Calculated properties

Within WC, rhombohedral Cs3MoO3H3 (R3) (+1% [1-100] uniaxial strain) (remark: doubtful) is found to have a harmonic average of the effective mass of holes over crystal directions of 8.717 mₑ.
Ti3NiS6 (R-3) was studied in GFN1-xTB (tight binding) (remark: doubtful: it relaxed to a cell whose proportions differ from the given one's by over 8%), where its atomic volume equals 17.1 Å³/atom. Experiment gives it a volume of 16.95 Å³/atom (diffraction).
triclinic C10H10Br2CdN6O2 (P-1) was studied in rVV10, where its frequency of the lowest Γ-point optical mode (negative values denote imaginary frequencies) equals 21.06 cm^-1.
Within r2SCAN, monoclinic SnGeSi4C4 (Cm) is found to have a cell parameter a of 17.38 angstrom, a b-axis length of 3.260 angstrom, a c of 4.787 angstrom, a density of 4.470 g/cc, a ⟨d_NN⟩ of 1.962 angstrom and an angle between the a and c axes of the conventional cell of 105.5 deg.
Within r2SCAN, 33R-silicon carbide (R3m) (at 12 GPa) is found to have an atomic volume of 9.8 Å³/atom. When SiC (P3m1) at ambient pressure is measured, the volume is 10.34 Å³/atom (diffraction).
Within HSE06, orthorhombic MoCu (Pnma) is found to have a theoretical band gap of 0.00 eV.
Gd2S3-type Sc2O3 (Pnma) was studied in LDA (remark: doubtful: it includes the strain energy of another functional's geometry), where its total-energy difference E − E_Pbca equals 47.64 meV/atom.
Within PBEsol, tetragonal Pd7In (I4/mmm) is found to have a theoretical band gap of 0.00 eV.
Within PET-OMat-S (machine-learned potential), orthorhombic Gd2NiZn3 (Pmm2) (+1.5% [010] uniaxial strain, lateral dimensions fixed) is found to have a strain-induced change in total energy of 1.629 meV/atom and a uniaxial stress (tension positive) of 1.734 GPa.
Within r2SCAN, rhombohedral Zn3Ga2Se6 (R3) is found to have a cell parameter a of 6.866 angstrom, a c of 19.35 angstrom, a density of 5.104 g/cc, a ⟨d_NN⟩ of 2.408 angstrom, a shortest Ga–X distance (X in the first shell) of 2.422 angstrom and a longest Ga bond length in the first coordination shell of 2.445 angstrom.
Within rev-vdW-DF2, WMo3S2Se6 (P3m1) is found to have an atomic volume of 19.8 Å³/atom.
Hf4AlC2Se (P-6m2) (+1.5% biaxial strain in the (0001) plane) was studied in r2SCAN, where its atomic volume equals 16.5 Å³/atom.
Within HSE06, trigonal Ba3Mg4Zn2Sb6 (P31m) (-2.4% [11-20] uniaxial strain) is found to have a c of 8.173 angstrom, a density of 4.905 g/cc, a ⟨d_NN⟩ of 2.936 angstrom, a shortest Sb–X distance (X in the first shell) of 2.772 angstrom, a longest Sb bond length in the first coordination shell of 2.907 angstrom and an average strain perpendicular to the loading direction of 0.608 %.
Within OFR2, tetragonal Nb4WMo3 (I4/mmm) (I4/mmm ordering, 42% unlike pairs) (remark: doubtful: it includes the strain energy of another functional's geometry) is found to have a formation enthalpy of -0.11 eV/atom.
Within MACE-MPA-0 (machine-learned potential), monoclinic Lu2ScNbO7 (Cm) is found to have a formation enthalpy of -3.47 eV/atom.
cubic iron (Fm-3m) ([001], [110] shear strain component = +3.6%) was studied in PBEsol, where its electronic DOS in a window of about ±0.2 eV centered on the Fermi energy equals 1.594 states/eV per atom, its ⟨v_F⟩ equals 3.828 10⁵ m/s, its spin polarization ratio near the Fermi energy equals -8.20 %, its maximum local spin moment equals 0.494 μ_B, its strain-induced change in total energy equals 11.25 meV/atom and its tangential stress equals 9.649 GPa. Measurements on unstrained Fe (γ, Fm-3m) find an ordered moment of 0.7 μB (for Fe, neutron diffraction).